Calculated properties

r²SCAN+rVV10 predicts that La3RuIn (P63/mmc) has a formation enthalpy of -0.49 eV per atom.

In the lab, CdSe (P63mc) shows a formation enthalpy of -136 kJ/mol, or -0.705 eV/atom (hexagonal). r²SCAN+D4 predicts that wurtzite cadmium(II) selenide (P6₃mc, No. 186) (remark: doubtful: it includes the strain energy of another functional's geometry) has a formation enthalpy of -0.74 eV per atom.

DFT (PBEsol) predicts that cubic Sr₆N₂BiSb (Fm-3m, No. 225) has a formation enthalpy of -0.98 eV per atom.

Experimentally, CsBr (Pm-3m) has a formation enthalpy of -405.8 kJ/mol (298.15 K, evaluated thermochemical data). PET-OMAD-S+D3(BJ) (machine-learned potential) predicts that hexagonal caesium bromide (P6₃/mmc, No. 194) has a formation enthalpy of -2.02 eV per atom.

optB88-vdW predicts that monoclinic SnAgAsTe₃ (P2₁/m, No. 11) (remark: doubtful: it includes the strain energy of another functional's geometry) has a formation enthalpy of -0.06 eV per atom.

DFT-LDA predicts that cubic SnAgMg (F-43m, No. 216) (remark: doubtful: it includes the strain energy of another functional's geometry) has a formation enthalpy of -0.17 eV per atom.

DFT (PBEsol) predicts that NbNi4P2 (P42/mnm) has a formation enthalpy of -0.73 eV per atom.

optB88-vdW predicts that Rb6AsBi (P-6m2) (remark: doubtful: it includes the strain energy of another functional's geometry) has a formation enthalpy of -0.40 eV per atom.